How well do first-principles methods describe LiGeNbO5 (Pnma)?

Electronic dielectric constant
- calculated, HSE06: 3.53
- calculated, r2SCAN: 3.72
- calculated, r2SCAN shifted to the HSE06 gap: 3.64
- measured: 4.38 (single crystal, along a, polarized IR reflectance)
- measured: 4.79 (single crystal, along b, polarized IR reflectance)
- measured: 4.4 (single crystal, along c, polarized IR reflectance)

Volume
- calculated, r2SCAN: 12.25 Å³/atom
- calculated, PBE: 12.65 Å³/atom
- calculated, r2SCAN+rVV10: 12.12 Å³/atom
- calculated, PET-OMAD-S (machine-learned potential): 12.26 Å³/atom
- calculated, SevenNet-l3i5 (machine-learned potential): 12.84 Å³/atom
- measured: 12.18 Å³/atom (diffraction)